{"compound": "AlInO₃", "space_group": "R3m", "system": "-1.2% biaxial strain in the (0001) plane", "method": "r2SCAN meta-GGA", "computed direct band gap [eV]": 3.326}
{"compound": "beta-cristobalite silica", "space_group": "I4̄2d", "system": "+2.25% biaxial strain in the (001) plane, other dimensions held", "method": "GLLB-SC", "computed direct band gap [eV]": 10.23, "expt.": "unstrained SiO2 (P42/mnm): optical gap = 8.75 eV (single crystal, 290 K, optical absorption threshold)"}
{"compound": "magnesium antimonide", "space_group": "P3̄m1", "system": "at 4 GPa", "method": "PBE+D4", "remark": "doubtful: the gap is so narrow that the bands may be crossed or inverted", "computed direct band gap [eV]": 1.312}
{"compound": "α-germanium telluride", "space_group": "R3m", "system": "+1.6% biaxial strain in the (0001) plane, other dimensions held", "method": "DFT (PBE)", "computed direct band gap [eV]": 0.808}